crystal & symmetry & case & functional & result & expt. \\
\hline
NiAs-type TiAs & P63/mmc & +1.6% biaxial strain in the (0001) plane & DFT-PBEsol & volume 17.4 Å³ per atom & - \\
trigonal Pb2SSe & P3m1, trigonal & using the Hg2SSe cell parameters & DFT-PBE & calculated minimum direct band gap 1.035 eV & unstrained PbS0.5Se0.5 (alloy, Fm-3m): band gap = 0.33 eV (300 K) \\
trigonal C8GeSi7 & P3m1, trigonal & uniaxial [0001] strain of -1% & GFN1-xTB (tight binding) & volume 11.3 Å³ per atom & - \\
cubic V6SnSb (vanadium tin antimonide) & Pm-3, cubic & +2% biaxial strain parallel to (110), zero out-of-plane strain & DFT-PBE & mean nearest-neighbour distance 2.539 Å; distance from vanadium to the closest atom in its first coordination shell 2.429 Å; maximum first-shell bond length around vanadium 3.104 Å & - \\
hexagonal MoPtSe4 (molybdenum platinum selenide) & P-6m2, hexagonal & - & GFN1-xTB (tight binding) & volume 17.7 Å³ per atom & - \\
tetragonal SSn2Te & P4/mmm, tetragonal & - & RPBE & lowest zone-center optical phonon frequency (negative if imaginary) -125.7 cm-1 & - \\
hexagonal Mo3ReS8 (molybdenum rhenium sulfide) & P-6m2, hexagonal & at a pressure of 0.5 GPa & PBE+D3(BJ) & unit-cell edge length a 3.140 Å; unit cell dimension c 23.83 Å; ρ_calc 5.964 g/cc; mean nearest-neighbour distance 2.397 Å; distance from rhenium to the closest atom in its first coordination shell 2.395 Å; maximum first-shell bond length around rhenium 2.395 Å & - \\
trigonal Re2SSe2Te & P3m1, trigonal & - & PBE+D3(BJ) & ρ_calc 9.772 g/cc; mean nearest-neighbour distance 2.512 Å; unit-cell edge length a 3.240 Å; unit cell dimension c 12.89 Å; average nearest-neighbor distance at the 6-coordinate Re site 2.550 Å & - \\